First-principles data

Task: estimate the LDA (VWN) result for Pt₄Zn in #87.
Answer: density of states within about 0.2 eV of the Fermi energy 1.067 states/eV per atom

Measurements on GaSb (zincblende, F-43m) at ambient pressure find a band gap of 0.81 eV (4 K).
Q: What does HSE06 give for gallium antimonide-I (pressurized to 1.5 GPa)?
A: The computed band gap E_g is 1.0 eV.